1. B3 aluminium arsenide, biaxially strained by +1% in the (111) plane: GFN1-xTB (tight binding) volume 22.0 Å³ per atom; vs measured: unstrained AlAs (F-43m): volume = 22.67 Å³/atom (diffraction)